With rev-vdW-DF2, we obtain for MoSbS₃ (space group P3m1, trigonal) a length of lattice vector a of 3.957 Å, a cell length c of 7.752 Å, a density ρ of 4.959 g/cc and an average nearest-neighbor distance of 2.496 Å. With DFT (PBE), we obtain for hexagonal CsMgCl3 (space group P63/mmc) (-1.5% biaxial strain in the (0001) plane) a length of lattice vector a of 7.323 Å, a cell length c of 6.276 Å, a density ρ of 3.003 g/cc, an average nearest-neighbor distance of 2.747 Å, a min. Cl–1NN distance of 2.517 Å and a maximum first-shell bond length around chlorine of 2.517 Å. In the lab, unstrained CsMgCl3 (hexagonal, CsNiCl3 type, P63/mmc) shows a = 7.269, c = 6.187 Å (single crystal, X-ray diffraction) and a density of 3.07 g/cm³ (single crystal, directly measured density). With DFT (PBEsol), we obtain for tetragonal BaNi2As2 (space group I4/mmm) a length of lattice vector a of 4.067 Å, a cell length c of 11.67 Å, a density ρ of 6.960 g/cc, an average nearest-neighbor distance of 2.542 Å, a min. Ni–1NN distance of 2.332 Å and a maximum first-shell bond length around nickel of 2.332 Å. In experiments on it, a = 4.144, c = 11.656 Å (single crystal, 250 K, single-crystal X-ray diffraction). Calculations on Li₂TaNbO₆ (space group P4/m, tetragonal) (at 3 GPa) with DFT (PBE) yield a length of lattice vector a of 5.378 Å, a cell length c of 3.923 Å, a density ρ of 5.616 g/cc, an average nearest-neighbor distance of 2.052 Å, a min. Li–1NN distance of 2.371 Å and a maximum first-shell bond length around lithium of 2.371 Å. Calculations on Cu5Zn (space group P-3m1) (+1.2% biaxial strain in the (11-20) plane) with DFT (PBEsol) yield a length of lattice vector a of 2.568 Å, a cell length c of 12.59 Å, a density ρ of 8.949 g/cc, an average nearest-neighbor distance of 2.524 Å, a min. Zn–1NN distance of 2.524 Å and a maximum first-shell bond length around zinc of 2.622 Å. Calculations on Li3Cr3SiO8 (space group P2) with PBE+U yield a length of lattice vector a of 5.034 Å, a unit cell dimension b of 5.791 Å, a cell length c of 5.124 Å and a ∠(a, c) of the conventional cell of 107.6 degrees. With DFT (PBE), we obtain for Ba2FeNbO6 (space group P4/mmm) (+1.5% biaxial strain in the (001) plane) a length of lattice vector a of 4.100 Å, a cell length c of 8.335 Å, a density ρ of 6.155 g/cc, an average nearest-neighbor distance of 2.175 Å, a min. Nb–1NN distance of 1.961 Å and a maximum first-shell bond length around niobium of 2.050 Å. Calculations on PtPdSi₂ (space group Pmn2₁, orthorhombic) (+0.8% biaxial strain in the (100) plane) with DFT (PBEsol) yield a length of lattice vector a of 3.503 Å, a unit cell dimension b of 5.605 Å, a cell length c of 6.055 Å, a density ρ of 9.991 g/cc, an average nearest-neighbor distance of 2.435 Å and a min. Si–1NN distance of 2.427 Å. Calculations on HfZr₂N₃ (space group P-3m1, trigonal) with r2SCAN meta-GGA yield a length of lattice vector a of 3.223 Å, a cell length c of 15.86 Å, a density ρ of 9.384 g/cc, an average nearest-neighbor distance of 2.264 Å, a min. Hf–1NN distance of 2.234 Å and a maximum first-shell bond length around hafnium of 2.246 Å. With r2SCAN meta-GGA, we obtain for MgCd₂ZnO₄ (space group Pmmm, orthorhombic) a length of lattice vector a of 3.212 Å, a unit cell dimension b of 4.529 Å, a cell length c of 6.412 Å, a density ρ of 6.738 g/cc and an average nearest-neighbor distance of 2.259 Å. With DFT (PBE), we obtain for KAuO₂ (space group Cmcm, orthorhombic) (-2% uniaxial strain along [001]) a length of lattice vector a of 4.537 Å, a unit cell dimension b of 12.11 Å, a cell length c of 5.950 Å, a density ρ of 5.449 g/cc, an average nearest-neighbor distance of 2.192 Å and a min. K–1NN distance of 2.711 Å. As measured, unstrained KAuO2 (Pmmm) has a density of 7.06 g/cm³ (X-ray powder diffraction). Calculations on Mo₃Ru₄NiB₂ (space group P4/mbm, tetragonal) with DFT (PBE) yield a length of lattice vector a of 9.309 Å and a cell length c of 2.894 Å. With DFT (PBE), we obtain for Co₃Ni₂Si₁₀ (space group C2/m, monoclinic) (+2% uniaxial strain along [010]) a length of lattice vector a of 12.58 Å, a unit cell dimension b of 3.875 Å, a cell length c of 9.282 Å, a density ρ of 4.876 g/cc, an average nearest-neighbor distance of 2.312 Å and a min. Si–1NN distance of 2.293 Å. Calculations on CuZnO₂ (space group P-6m2, hexagonal) with DFT (PBE) yield a length of lattice vector a of 3.511 Å, a cell length c of 4.308 Å, a density ρ of 5.809 g/cc and an average nearest-neighbor distance of 2.027 Å. With DFT (PBEsol), we obtain for ordered Ta₀.₅Nb₀.₅N (space group P-6, hexagonal) (+1% uniaxial strain along [0001]) a length of lattice vector a of 5.173 Å, a cell length c of 5.838 Å, a density ρ of 11.11 g/cc, an average nearest-neighbor distance of 2.073 Å, a min. Nb–1NN distance of 2.161 Å and a maximum first-shell bond length around niobium of 2.167 Å. With r2SCAN meta-GGA, we obtain for Si₅C₃ (space group Pm, monoclinic) (+2% uniaxial strain along [100]) a length of lattice vector a of 5.850 Å, a unit cell dimension b of 3.163 Å, a cell length c of 5.895 Å, a density ρ of 2.846 g/cc, an average nearest-neighbor distance of 1.848 Å and a min. Si–1NN distance of 1.848 Å. Calculations on ordered MgTe₀.₂₅Se₀.₇₅ (space group P-43m, cubic) with DFT (PBEsol) yield a length of lattice vector a of 6.061 Å, a density ρ of 3.443 g/cc and an average nearest-neighbor distance of 2.608 Å. With PBE+U, we obtain for Li4NiTeO6 (space group C2) a length of lattice vector a of 5.203 Å, a unit cell dimension b of 8.965 Å, a cell length c of 5.179 Å and a ∠(a, c) of the conventional cell of 110.1 degrees. Calculations on ordered Ta₁.₅Nb₁.₅Pb (space group R32, rhombohedral) with DFT (PBE) yield a length of lattice vector a of 7.689 Å, a cell length c of 9.090 Å, a density ρ of 13.23 g/cc, an average nearest-neighbor distance of 2.766 Å, a min. Pb–1NN distance of 2.994 Å and a maximum first-shell bond length around lead of 3.026 Å. Calculations on Ba3IrMn2O9 (space group R3m) (-1.5% biaxial strain in the (0001) plane) with DFT (PBEsol) yield a length of lattice vector a of 5.539 Å, a cell length c of 21.55 Å, a density ρ of 7.465 g/cc, an average nearest-neighbor distance of 2.086 Å, a min. Ba–1NN distance of 2.769 Å and a maximum first-shell bond length around barium of 3.498 Å. Calculations on ordered Hf₀.₄Ti₀.₆O₂ (space group R-3m, rhombohedral) with DFT (PBE) yield a length of lattice vector a of 3.518 Å, a cell length c of 42.00 Å, a density ρ of 7.309 g/cc, an average nearest-neighbor distance of 2.076 Å, a min. Ti–1NN distance of 2.002 Å and a maximum first-shell bond length around titanium of 2.132 Å. With DFT (PBEsol), we obtain for Ta₂CuAl (space group Pmmm, orthorhombic) a length of lattice vector a of 2.814 Å, a unit cell dimension b of 3.977 Å, a cell length c of 5.532 Å, a density ρ of 12.14 g/cc and an average nearest-neighbor distance of 2.749 Å. Calculations on LaRu₂Ge₂ (space group I4/mmm, tetragonal) (-1% biaxial strain in the (110) plane) with DFT (PBEsol) yield a length of lattice vector a of 4.262 Å, a cell length c of 9.952 Å, a density ρ of 8.934 g/cc, an average nearest-neighbor distance of 2.594 Å, a min. La–1NN distance of 3.272 Å and a maximum first-shell bond length around lanthanum of 3.644 Å. In experiments on unstrained LaRu2Ge2 (CeAl2Ga2 type, I4/mmm), a = 4.288, c = 10.133 Å. With PBE+D3(BJ), we obtain for ordered RuSe₁.₅Te₀.₅ (space group P3m1, trigonal) a length of lattice vector a of 3.457 Å, a cell length c of 11.94 Å, a density ρ of 7.613 g/cc and an average nearest-neighbor distance of 2.513 Å.